formula & symmetry & system & experimental value & method & remark & result \\
\hline
rock-salt CdS & Fm-3m & started as Pmmn & - & LDA & - & energy relative to the zinc blende structure 70.77 meV/atom \\
C₂GeSi₉ & #8 & -1.5% biaxial strain in the (010) plane & - & PET-OMAD-S (machine-learned potential) & - & volume 16.1 Å³/atom \\
Na₂NbO₆Ta & #148 & - & - & r²SCAN & without LO-TO splitting & highest zone-center phonon 937 cm-1 \\
ClCsIRb & #99 & - & - & MACE-MPA-0 (machine-learned potential) & - & elastic constant C44 2.49 GPa; Poisson's ratio (Hill average) 0.270; longitudinal speed of sound in a polycrystal 1.994 km/s; transverse speed of sound in a polycrystal 1.120 km/s; elastic Debye temperature 101.1 K \\
Zr2MoRu3Si3 & Amm2 & - & - & rev-vdW-DF2 & - & volume 15.3 Å³/atom \\
Al2AsP & P3m1 & - & - & PBE & - & elastic constant C33 154.5 GPa; elastic constant C44 34.44 GPa; Poisson's ratio (Hill average) 0.263; Vickers hardness (empirical estimate) 6.338 GPa; longitudinal speed of sound in a polycrystal 6.602 km/s; transverse speed of sound in a polycrystal 3.743 km/s \\
MgNa₂Sn & #194 & -1.5% biaxial strain in the (0001) plane & - & PET-OMat-S (machine-learned potential) & - & lowest optical phonon at the zone centre (negative if imaginary) 48.12 cm⁻¹ \\
MoTe₄Ti & #123 & -0.75% biaxial strain in the (001) plane & - & PBEsol & - & strain normal to the (001) plane 0.933 % \\
Lu2YSc3O9 & P3m1 & +1.5% biaxial strain in the (0001) plane & - & AM05 & - & electron effective mass 1.47 m_e \\
C₃Ge₂Sn & #156 & - & - & r²SCAN & doubtful: the gap is so narrow that the bands may be inverted & electron effective mass 0.36 m_e \\
CoZr3Ni2Si3 & P3m1 & -3% biaxial strain in the (0001) plane & - & r²SCAN & - & volume 16.2 Å³/atom \\
c-AsB & - & - & smallest direct gap 4.12 eV (298 K, ellipsometry) & LAK & - & computed smallest direct gap 3.607 eV \\
Cr2OSeI2 & Pmm2 & - & - & rev-vdW-DF2 & - & density 5.282 g/cm³; mean distance to the nearest neighbour 2.394 Å; lattice constant a 3.516 Å; lattice constant b 4.781 Å; lattice constant c 8.468 Å; mean distance from the I site to its 2 nearest neighbours 2.737 Å \\
Al₂In₃P₅ & #44 & - & - & PBE & - & electron effective mass 0.13 m_e \\
NbO₆Pb₂Sb & #38 & - & - & PBE & - & hole mass (harmonic mean over directions) 0.475 m_e \\
HfO₈V₃ & #10 & - & - & PET-OMat-S (machine-learned potential) & - & bulk modulus 217 GPa \\
WHfS3Se & P3m1 & - & - & PET-OMAD-S (machine-learned potential) & doubtful: it includes the strain energy of another functional's geometry & formation energy -0.97 eV/atom \\
GeO₈SiZn₄ & #82 & +1.5% uniaxial strain along [001], other dimensions held & - & HSE06@PBE & - & computed band gap 4.19 eV \\
Hg2Zn4Se3Te3 & P3m1 & +6.75% shear strain between [11-20] and [0001] & - & Stillinger-Weber (force field) & - & energy relative to the unstrained cell 7.855 meV/atom; shear stress 1.392 GPa \\
CdO₈W₂Zn & #3 & - & - & PET-OMat-S (machine-learned potential) & - & lowest optical phonon at the zone centre (negative if imaginary) 81.35 cm⁻¹ \\
PbGeO2 & Cm & at 2 GPa & - & LDA & - & computed band gap 1.28 eV \\
La3AgSiS7 & P63 & -1.5% biaxial strain in the (0001) plane, other dimensions held & - & PBE & doubtful & electron effective mass 0.99 m_e \\
ZrO2 & P42/nmc & +3.6% biaxial strain in the (001) plane, other dimensions held & unstrained ZrO2 (tetragonal, P42/nmc): highest zone-centre phonon 648 cm⁻¹ (powder, Raman spectroscopy) & rigid-ion Morse (force field) & doubtful; without LO-TO splitting & highest zone-center phonon 701 cm-1 \\
CrO₈V₃ & #65 & - & - & revPBE & doubtful: it includes the strain energy of another functional's geometry & formation energy -2.17 eV/atom \\
PtAu & P4/mmm & +1% biaxial strain in the (110) plane, other dimensions held & - & EAM (force field) & without LO-TO splitting & highest zone-center phonon 129 cm-1 \\
Ge₃NiPt₂Ti₃ & #119 & +3.6% biaxial strain in the (001) plane, other dimensions held & - & r²SCAN & - & computed smallest direct gap 0.804 eV \\
Li₂O & #224 & - & Li2O (Fm-3m): volume 8.26 Å³/atom (diffraction) & PBE & - & volume 12.3 Å³/atom \\
FN₂RbW & #123 & - & - & PBE & - & density of states within about 0.2 eV of the Fermi level 0.343 states/eV per atom \\
As₃Ga₂In & #156 & - & - & GFN1-xTB (tight binding) & - & volume 24.5 Å³/atom \\
S₃Sb₂ & - & freestanding sheet, +0.8% biaxial strain in its plane & - & PBE & doubtful & hole mass (harmonic mean over directions) 0.463 m_e \\
PdPt2Te3 & Cmc21 & - & - & PBE & - & volume 22.1 Å³/atom \\
CuOSSb & #160 & at 4 GPa & - & PBE & - & lowest optical phonon at the zone centre (negative if imaginary) 66.83 cm⁻¹; mean electronic relative permittivity 10.98; long-wavelength refractive index (mean over directions) 3.314 \\